| Crystal | Space group | Case | Theory | Remark | Result | experimental value |
|---|---|---|---|---|---|---|
| Ag2CdSiTe2Se2 | P1 | - | G0W0@r2SCAN (with r2SCAN's spin-orbit coupling added) | - | calculated minimum direct band gap (G0W0+SOC) 1.92 eV; lowest direct bandgap relative to the fundamental bandgap (one-shot GW with spin-orbit interaction) 0.00 eV | - |
| PtSbTe | Pbca, no. 61 | - | r2SCAN+rVV10 | - | ρ 10.16 g/cm^3; energy relative to competing phases 78 meV per atom; E_coh 4.21 eV/atom; density of states at the Fermi level 0.53 per eV per atom | - |
| Ti₃SiN | Cmcm, no. 63 | Pdᵢ center | r2SCAN | with the framework broken | binding energy of an extra palladium atom to the host lattice -4.17 eV | - |
| AgCuZnGeSe₄ | I-4, no. 82 | - | r2SCAN+rVV10 | - | shear modulus μ 22 GPa; E-modulus 60 GPa | - |
| GdLuO₃ | Pnma, no. 62 | - | r2SCAN | - | maximum atomic magnetic moment μ_max 6.85 μ_B; volume magnetization μ0M 0.00 T; energy by which FM order is favored over the best competing order -1 meV per magnetic atom | - |
| ScZr₈Nb₇C₁₆ | P-1, no. 2 | - | PBEsol | - | net magnetic moment μ 0.00 μ_B/atom | - |
| γ-GaSe | R3m, no. 160 | - | HSE06+D3 | - | calculated minimum vertical gap between the valence and conduction bands 1.81 eV; calculated energy gap including spin-orbit interaction 1.71 eV; ρ 5.21 g/cm^3; energy relative to competing phases -85 meV per atom | band gap = 2.0 eV; GaSe (hexagonal, P63/mmc): density = 5.03 g/cm³ |
| CaNi₂F₆ | Pbcn, no. 60 | - | r2SCAN | - | V/N 11.9 Å³/atom | - |
| CeCo2GeC | Cmcm | - | r2SCAN | the magnetic order is undecided | maximum atomic magnetic moment μ_max 0.55 μ_B; volume magnetization μ0M 0.00 T; abs((N_↑ − N_↓)/(N_↑ + N_↓)) at EF 0.00 %; energy by which FM order is favored over the best competing order -3 meV per magnetic atom | - |
| Ti₃O₄F (0 0 1) surface | C2/m, no. 12 | - | r2SCAN | - | E_surf 0.82 J/m2 | - |
| Sr₁₆IrV₇O₃₂ | P4/mmm, no. 123 | - | r2SCAN+U | - | ρ 5.52 g/cm^3; energy relative to competing phases 55 meV per atom | - |
| CaLaCoNbO6 | Pc | - | HSE06 | - | B (HSE06) 158 GPa; HSE06 shear modulus G 68 GPa; E (HSE06) 178 GPa | - |